Calculated properties

* SC16 gallium monoarsenide, (110) slab, 7.3 Å film: DFT (r2SCAN) (remark: doubtful: the cells may differ in a second way, such as a distortion that only some of them made, so their differences needn't come from the stated change) calculated Eg^dir 0.922 eV [experiment: bulk GaAs (F-43m): band gap = 1.43 eV (bulk)]
* B2 ZrRu: DFT (PBE) average volume per atom 17.5 Å^3/atom [experiment: volume = 17.21 Å³/atom (diffraction)]
* Sc₂AlN₃ (space group P2₁/m): PET-OMat-S (machine-learned potential) isotropic shear modulus μ (Hill approximation) 139.1 GPa, VRH Young's modulus 340.8 GPa, Γ-point frequency of the computational cell's topmost phonon branch 693.7 1/cm
* KIn₂Ga (space group F4̄3m): hybrid DFT (HSE06) calculated band gap 0.00 eV
* InGaTe₂ (space group Pm), isolated sheet, 2 layers: PBE+D3(BJ) avg. NN distance rNN 2.648 Å, thickness excluding van der Waals radii 13.85 Å, average layer-to-layer distance 8.505 Å
* Ge₅SiN₈ (space group R3̄m): DFT (PBE) cell parameter a 5.818 Å, lattice parameter c 14.23 Å
* strontium dichloride, thin film exposing the (010) face, about 13 Å thick, with I for the outermost Cl: DFT (PBEsol) avg. NN distance rNN 2.907 Å, thickness excluding van der Waals radii 12.87 Å, distance from a substituent to the closest unsubstituted atom of the slab 3.150 Å
* AlGa5P3As3 (space group Cm): PBEsol+D3 (remark: doubtful: it includes the strain energy of another functional's geometry) formation energy per atom -0.36 eV/atom
* MnFeNi₂ (space group Pmmm): SevenNet-0 (machine-learned potential) (remark: not the ground state) lowest ω_opt(Γ) (< 0 if imaginary) 112.0 1/cm
* In₆P₃As₂Sb (space group P1), neutral point defect P_As (site 2 of 2), 24-atom cell, from the pure elements: PET-OMat-S (machine-learned potential) ΔEf 0.07 eV
* PtNiSi (space group P3m1), neutral point defect V_Ni (13-fold site), 24-atom cell, from the pure elements: DFT-LDA (remark: doubtful: it includes the strain energy of another functional's geometry) ΔEf 1.10 eV
* GaInAsBi (space group R3m), (11-20) surface, 6.7 Å film: DFT (PBE) avg. NN distance rNN 2.606 Å, slab thickness between the outermost nuclei 5.110 Å, separation of the closest pair of atoms 2.453 Å